Formula  Space group  Case  Functional  Remark  Result  expt.
orthorhombic CoCuF4  Immm, No. 71  -  HSE  -  largest spin moment on one atom 2.780 μB  -
Cd2FeHgTe4  Pmm2  +0.75% uniaxial strain along [010]  GGA-PBEsol  -  largest spin moment on one atom 3.069 μB; energy relative to the unstrained cell 0.239 meV/atom; uniaxial stress, positive in tension 0.315 GPa  -
monoclinic NiPS3  C2/m, No. 12  +2% uniaxial strain along [100]  LDA  -  largest spin moment on one atom 0.962 μB  unstrained NiPS3 (monoclinic layered honeycomb, C2/m): ordered moment 1.05 μB (for Ni, quoted from earlier experiment)
cubic Ni7W  Fm-3m, No. 225  +0.8% uniaxial strain along [111]  LDA  doubtful  largest spin moment on one atom 0.000 μB  -